Simulation summary

formula  space group  case  method  result  measured
SrAgTaS4  P21/m  -  r²SCAN with spin–orbit coupling  valence spin splitting 0.00 meV; valence spin splitting coefficient α 0.00 eV Å; conduction spin splitting 0.00 meV; conduction spin splitting coefficient α 0.00 eV Å  -
CsLi6IrO6  R-3m  -  DFT-r2SCAN  hole mass (in the ab plane) 9.6 m_e; hole mass (along c) 14 m_e  -
o-lutetium manganite  -  -  DFT-HSE06  theoretical band gap 1.94 eV  LuMnO3 (P63cm): band gap 1.1 eV (single crystal, onset of optical conductivity)
Sr2Pt4Sb3As  P-4m2  -  DFT-r2SCAN  volume 22.6 Å³ per atom  -
SrRhIrAs2  I-4m2  Mössbauer hyperfine parameters of 193Ir  DFT-r2SCAN  isomer shift against Ir metal (Ir) -0.63 mm/s  -
Na2ZrTeSe2  C2/m  -  r²SCAN+rVV10  energy above hull 16 meV/atom; cohesive energy 4.08 eV/atom; density 4.53 g/cm³; formation energy with spin-orbit coupling -1.386 eV/atom  -
LiCaPaF8  I-4  -  DFT-r2SCAN  formation energy -3.95 eV per atom  -
Sc4GaC2Sb  P-6m2  -  DFT-r2SCAN  width of hyperbolic range 0.38 eV; mean interband ε2 from 800 to 2500 nm 20  -